SbAsS3 (Pnma) by HSE06+D3 => calculated E_gap 1.7 eV; vs measured: SbAsS3 (amorphous): optical gap = 1.87 eV (film, 298 K, indirect allowed Tauc fit, after 532 nm laser illumination, optical transmission)
Er-Cd compound ErCd4 (Imma, #74) by r²SCAN (remark: 4f levels left out) => calculated E_gap 0.0 eV
BaTh3As4 (R-3m) by anisotropic Eliashberg theory in r2SCAN => anisotropic Migdal–Eliashberg critical temperature T_c calculated with r²SCAN 0.0 K
SrIn2O4 (Fd-3m) by r²SCAN => net magnetic moment μ 0.0 μB/atom
Zn2WO4 (C2/c) by HSE06 with independent particles, at long wavelengths => static birefringence Δn (HSE06, IPA) 0.205, n(0) (HSE06, IPA) 2.41
Sn2TeS2 (Ama2, #40) by r2SCAN+rVV10 => elastic shear modulus 14 GPa, Young's modulus of elasticity 35 GPa
Ba-Pd-Ag compound Ba6Pd2Ag (P-31m, #162) by isotropic Eliashberg theory in PBEsol => isotropic Migdal–Eliashberg critical temperature 0.0 K
Cu3PSe2S2 (C2) by r²SCAN => mass density 4.92 g/cm^3, formation energy ΔE_cp relative to the most competing phases 12 meV per atom, cohesive energy 3.53 eV/atom
LiCuO (lithium copper oxide) (I4/mmm, #139) by r²SCAN => V/N 11 Å^3/atom; vs measured: volume = 11.50 Å³/atom (diffraction)
SrLaMgTaO6 (Pc, #7) by HSE => calculated E_gap 5.8 eV
CuAu-I ordered InGaAs2 (P-4m2) by r²SCAN => phononic thermal conductivity κ_ph parallel to the crystallographic a axis at room temperature from the BTE at the r2SCAN level 22.16 W/m·K, lattice thermal conductivity along the b axis at room temperature (BTE, r2SCAN) 22.16 W/m·K, κ_L along c at room temperature (r2SCAN-BTE) 19.32 W/m·K, phonon MFP at 50% of cumulative κ_L at room temperature from the Boltzmann transport equation with r2SCAN 233.1 nm, isotopically pure average lattice thermal conductivity at room temperature (r2SCAN, BTE) 21.32 W/m·K, Γ_4ph/Γ_total of heat-carrying phonons at room temperature (r2SCAN, BTE) 11.1 %; vs measured: In0.5Ga0.5As (alloy, F-43m): thermal conductivity = 0.05 W/(cm K) (polycrystal, lattice part, minimum of the alloy series)
Sr-Ca-Zn compound SrCa2Zn4 (Immm, #71), (112) facet by r²SCAN => surface energy σ 0.7 J m⁻²
Ca3WO6 (R-3) by r²SCAN => net magnetic moment μ 0.0 μB/atom
NdBiO2Cl2 (P4mm, #99) by r²SCAN => V/N 19 Å^3/atom
Cu2ZnSiSe2S2 (C2), (30-1) surface by r2SCAN+rVV10 => surface energy σ 0.7 J m⁻²
Y3InO6 (yttrium indium oxide) (Ia-3, #206) by HSEsol => heat of formation -3.3 eV/atom
thortveitite-type scandium pyrosilicate by r²SCAN => ε(0) 10
strontium pyrotantalate (Cmcm, #63) by HSE06, of the electrons alone, at long wavelengths => n_max − n_min 0.068, refr. index 1.971
K2PbBe2F8 (potassium lead beryllium fluoride) (R-3m, #166) by HSE => calculated E_gap 7.1 eV
CaMgZnAs2 (calcium magnesium zinc arsenide) (P3m1, #156), temperature: 900, bands: hse06, carriers: electrons, doping: 19 by derived from AMSET without the carriers' screening of phonons (r2SCAN's bands fitted to HSE06's, with spin-orbit coupling), and from the phonons' Boltzmann equation (r2SCAN+rVV10) => n-type zT_max at 900 K with κ_lat extrapolated from 300 K 1.231
MgMn(CO3)2 (R-3, #148) by Boltzmann equation in r2SCAN+U (remark: without scattering by spins) => lattice thermal conductivity anisotropy κ_max/κ_min at room temperature (r2SCAN+U, BTE) 1.19, lattice thermal conductivity along the least conductive direction at room temperature (BTE, r2SCAN+U) 7.54 W/m·K, average lattice thermal conductivity at room temperature (r2SCAN+U) 8.51 W/m·K
MnFe2Ga3 (Cmmm) by r²SCAN => net magnetic moment μ 0.0 μB/atom
Sr-Pd-Zn compound SrPd3Zn2 (P6/mmm, #191) by r²SCAN => mass density 8.11 g/cm^3, formation energy ΔE_cp relative to the most competing phases -36 meV per atom, D(E_F) 0.27 per eV per atom
CsInS2 (C2/c) by r²SCAN => elastic shear modulus 12 GPa, Young's modulus of elasticity 31 GPa